DFT results

crystal & symmetry & system & functional & remark & result & experimental value \\
\hline
SiO₂ & P2₁ & - & PET-OMAD-S (machine-learned potential) & - & average volume per atom 15 Å3/atom & SiO2 (P3121): volume 12.62 Å³/atom (diffraction) \\
δ3-MoN & - & neutral nitrogen vacancy defect (site 2 of 2), 32-atom supercell & DFT (PBE) & - & near-Fermi-level density of states (DOS, window half-width ≈ 0.4 eV) 0.448 states/eV per atom & - \\
B₂NP(112̄0) surface & P3m1 & 7.2 Å thick film & HSE06@PBE & - & calculated band-gap energy 1.9 eV & - \\
BaSrNb₂O₆ & P4/mmm & neutral oxygen vacancy defect (4-fold site), 30-atom supercell & DFT (PBE) & - & near-Fermi-level density of states (DOS, window half-width ≈ 0.4 eV) 0.327 states/eV per atom & - \\
PtPdNi₂ & Pmmm & - & r2SCAN meta-GGA & - & calculated band-gap energy 0.0 eV & - \\
MoReSn₂S₈ & P3m1 & neutral sulfur vacancy defect (site 1 of 8), 36-atom supercell & PBE+D3(BJ) & - & near-Fermi-level density of states (DOS, window half-width ≈ 0.4 eV) 0.329 states/eV per atom & - \\
TaNbWVO₈ & Pm & - & DFT (PBEsol) & - & near-Fermi-level density of states (DOS, window half-width ≈ 0.4 eV) 0.612 states/eV per atom; maximum spin magnetic moment on a single atom 0.001 μB & - \\
CoGe & Pm-3m & (110) surface, 8.2 Å film & AM05 & - & near-Fermi-level density of states (DOS, window half-width ≈ 0.2 eV) 0.875 states/eV per atom; spin polarization near the Fermi level 3.18 %; maximum spin magnetic moment on a single atom 0.219 μB & - \\
PtPb(101̄0) surface & P6₃/mmc & 7.5 Å thick film & DFT (PBE) & doubtful: it includes the strain energy of another functional's geometry & surface formation energy 0.7 J/m^2 & - \\
δ′-NbN & P63/mmc & - & DFT-LDA & - & near-Fermi-level density of states (DOS, window half-width ≈ 0.2 eV) 0.204 states/eV per atom; Fermi-surface average of v_F 4.723 10⁵ m/s & - \\
AlSe & C2/m & nanosheet, 5-layer & r²SCAN+D3(BJ) & - & cleavage energy E_cl 0.2 J/m^2 & - \\
LiSn2As2 & - & (11-20) film, about 8 Å thick & DFT (PBEsol) & - & E_vac − E_F 4.1 eV & - \\
FeCu4Al5 & C2/m & - & EAM (force field) & doubtful: it relaxed to a cell whose proportions differ from the given one's by over 8% & VRH shear modulus G 10.22 GPa; E_VRH 29.21 GPa & - \\
CdCl2-type CoCl₂ & - & nanosheet, 1-layer slab & MS2 & - & maximum spin magnetic moment on a single atom 2.546 μB & - \\
NiCo₂Ge₂ & P3m1 & - & PW91 & doubtful: it includes the strain energy of another functional's geometry & formation energy per atom 0.0 eV per atom & - \\
B2 NiAl(110) surface & Pm3̄m & 12.1 Å thick film & AM05 & - & E_vac − E_F 4.6 eV & work function 4.81 eV (CsCl structure (B2), (110) face, photoemission low-energy cutoff) \\
ordered Mg₀.₅Zn₀.₅O & Cm & neutral magnesium vacancy defect (site 3 of 4), 32-atom supercell & PBE0+D4 & - & calculated widest gap in the density of states around E_F 2.184 eV; calculated highest occupied to lowest unoccupied eigenvalue gap 1.089 eV; net spin magnetization integrated over the cell 2 μB; maximum spin magnetic moment on a single atom 0.543 μB & Mg0.5Zn0.5O (alloy): band gap 4.5 eV (film) \\
Ge₂HfSi₃N₈ & Pm & - & DFT (PBE) & doubtful: it includes the strain energy of another functional's geometry & alloy formation enthalpy from the Pm parent compounds GeSi₂N₄ and GeHf₂N₄ 76.13 meV per atom & - \\
Ca₂CrMoO₈ & I4̄m2 & - & r2SCAN meta-GGA & doubtful & m_e* 2.08 m0 & - \\
RuNiGe₂(001) surface & P2₁ & 14.2 Å thick film & DFT (PBEsol) & - & E_vac − E_F 4.6 eV & - \\
InGa4As5 & I-4 & - & DFT (PBEsol) & - & formation energy per atom -0.3 eV per atom & - \\
RbGaF₄(100) surface & I4̄m2 & 7.4 Å thick film & DFT-LDA & - & valence band maximum below the vacuum level 9.0 eV & - \\
scheelite-type PbWO₄(001) surface & - & 14.9 Å thick film & rev-vdW-DF2 & doubtful: it includes the strain energy of another functional's geometry & surface formation energy 0.4 J/m^2 & - \\
MgTaNbO6 & P-421m & (001) surface, 9.2 Å film & r2SCAN meta-GGA & - & valence band maximum below the vacuum level 7.9 eV & - \\